Simulation summary

According to first-order quasi-harmonic phonons in HSE06 (with r2SCAN's k-mesh correction), Mg2CdO3 [Cmc21] has a quasi-harmonic atomic volume at 300 K (HSE06) of 13.22 Å³ per atom and a fraction of the positive contribution to thermal expansion canceled by modes with negative Grüneisen parameters at 300 K (HSE06) of 13 %. According to first-order quasi-harmonic phonons in HSE06 (with r2SCAN's k-mesh correction), Ca3MoO6 [R-3] has a quasi-harmonic atomic volume at 300 K (HSE06) of 13.94 Å³ per atom and a fraction of the positive contribution to thermal expansion canceled by modes with negative Grüneisen parameters at 300 K (HSE06) of 1 %. According to first-order quasi-harmonic phonons in HSE06 (with r2SCAN's k-mesh correction), chalcopyrite MgGeP2 has a quasi-harmonic atomic volume at 300 K (HSE06) of 22.18 Å³ per atom, a fraction of the positive contribution to thermal expansion canceled by modes with negative Grüneisen parameters at 300 K (HSE06) of 27 %, an α_a(300 K) from HSE06 of 6.6 ppm/K, a HSE06 α_b at 300 K of 6.6 ppm/K, a HSE06 α_c at 300 K of -0.5 ppm/K and a minimum linear thermal expansion coefficient over all directions at 300 K (HSE06) of -0.5 ppm/K. According to first-order quasi-harmonic phonons in HSE06 (with r2SCAN's k-mesh correction), MgHgTe2 [I-42d] has a quasi-harmonic atomic volume at 300 K (HSE06) of 34.92 Å³ per atom and a fraction of the positive contribution to thermal expansion canceled by modes with negative Grüneisen parameters at 300 K (HSE06) of 33 %. According to first-order quasi-harmonic phonons in HSE06 (with r2SCAN's k-mesh correction), Ti4MoC5 [R-3m] has a quasi-harmonic atomic volume at 300 K (HSE06) of 10.07 Å³ per atom and a fraction of the positive contribution to thermal expansion canceled by modes with negative Grüneisen parameters at 300 K (HSE06) of 0.00 %. At the first-order quasi-harmonic phonons in HSE06 (with r2SCAN's k-mesh correction) level, Ti2GeC MAX phase [P63/mmc] shows a quasi-harmonic atomic volume at 300 K (HSE06) of 13.24 Å³ per atom and a fraction of the positive contribution to thermal expansion canceled by modes with negative Grüneisen parameters at 300 K (HSE06) of 0.00 %. According to first-order quasi-harmonic phonons in HSE06 (with r2SCAN's k-mesh correction), AlSiCN [Pmn21] has a quasi-harmonic atomic volume at 300 K (HSE06) of 10.44 Å³ per atom and a fraction of the positive contribution to thermal expansion canceled by modes with negative Grüneisen parameters at 300 K (HSE06) of 1 %. According to first-order quasi-harmonic phonons in HSE06 (with r2SCAN's k-mesh correction), HfGeO4 [I41/a] has a quasi-harmonic atomic volume at 300 K (HSE06) of 10.40 Å³ per atom and a fraction of the positive contribution to thermal expansion canceled by modes with negative Grüneisen parameters at 300 K (HSE06) of 0.00 %. Measurements on it find a volume of 10.34 Å³/atom (diffraction). According to first-order quasi-harmonic phonons in HSE06 (with r2SCAN's k-mesh correction), zincblende ZnS [F-43m] has a quasi-harmonic atomic volume at 300 K (HSE06) of 20.13 Å³ per atom and a fraction of the positive contribution to thermal expansion canceled by modes with negative Grüneisen parameters at 300 K (HSE06) of 9 %. Experimentally, it has a volume of 19.78 Å³/atom (diffraction). According to first-order quasi-harmonic phonons in HSE06 (with r2SCAN's k-mesh correction), Sr3As4 [Fdd2] has a quasi-harmonic atomic volume at 300 K (HSE06) of 29.19 Å³ per atom and a fraction of the positive contribution to thermal expansion canceled by modes with negative Grüneisen parameters at 300 K (HSE06) of 0.00 %. In the lab, it shows a volume of 28.30 Å³/atom (diffraction).